Computed values

CoCuAl [#74] | EAM (force field) | Hill shear modulus: 46.27 GPa | isotropic Young's modulus in the Voigt–Reuss–Hill (VRH) scheme: 123.0 GPa | Poisson's ratio from the Hill-averaged bulk and shear moduli: 0.330 | longitudinal wave speed c_L in a polycrystal: 5.500 km/s | isotropic aggregate V_S: 2.773 km/s | Debye temperature (elastic): 386.4 K
HgGa2O2Se2 [#1] | DFT (PBEsol) | bulk modulus K: 49 GPa
FeNiHf2O6 [#146] | SCAN+rVV10 (remark: doubtful) | electron effective mass m*: 2.27 m₀
MnCo [#221], +4.5% [001] uniaxial strain, lateral dimensions fixed | DFT-LDA | electronic density of states near the Fermi level (within about 0.2 eV): 1.040 states/eV per atom | Fermi-surface average of v_F: 2.843 10⁵ m/s | electron spin polarization in an energy window around E_F: 78.30 % | maximum site-projected spin moment: 2.574 μ_B | magnetocrystalline anisotropy per atom (positive favours an easy axis over an easy plane): 0.030 meV per atom | MAE per unit volume (positive for easy-axis anisotropy): 0.435 MJ/m³
Zr6RuSe [#2] | hybrid DFT (HSE06) | enthalpy of formation: -0.4 eV atom⁻¹
KNdSe2 [#166] | PBEsol+SOC | calculated electronic band gap: 0.0 eV
CeNi [#63], +0.5% [010] uniaxial strain | DFT (r2SCAN) | unit-cell parameter a: 3.527 angstrom | unit cell dimension b: 10.95 angstrom | c lattice constant: 4.160 angstrom | crystal density: 8.220 g/cc | mean nearest-neighbour distance: 2.755 angstrom | shortest Ce nearest-neighbour distance: 2.791 angstrom [measured: CeNi (Cmcm): a = 3.77, b = 10.46, c = 4.37 Å (295 K, on the paper's own axes)]
ordered ZnS0.5Se0.5 [#141] | DFT (PBEsol) | average volume per atom: 17 Å³/atom